DFT results

Task: estimate the HSE12 result for A15 V3Sn (Pm-3n).
Answer: volume 14.7 Å³/atom
Experimentally, it has a volume of 15.23 Å³/atom (diffraction).

Q: What does PBEsol give for In₂Ga₃NAs₄ (R3m, No. 160)?
A: The elastic constant C44 is 30.95 GPa, the Poisson's ratio (Hill average) is 0.286, the Vickers hardness (empirical estimate) is 5.373 GPa, the longitudinal speed of sound in a polycrystal is 4.586 km/s, the transverse speed of sound in a polycrystal is 2.510 km/s and the elastic Debye temperature is 296.8 K.

Q: What does MACE-MPA-0 (machine-learned potential) give for SrCu2O2 (I41/amd)?
A: The volume is 15.1 Å³/atom.

Q: What does PBEsol give for CaCu (R3̄m, No. 166)?
A: The formation energy is -0.08 eV/atom.

Q: What does rev-vdW-DF2 give for TeSe₂ (R3̄m, No. 166)?
A: The volume is 27.9 Å³/atom.

Q: What does r²SCANh give for Li4CaP2 (R-3m)?
A: The theoretical band gap is 1.93 eV.

Task: estimate the r2SCAN result for Ba₂NiGe (R3m, No. 160).
Answer: volume 36.4 Å³/atom

Q: What does HSE12s give for MnGaGe (P4/nmm, No. 129) (remark: doubtful; without LO-TO splitting)?
A: The highest zone-center phonon frequency is 238 cm-1.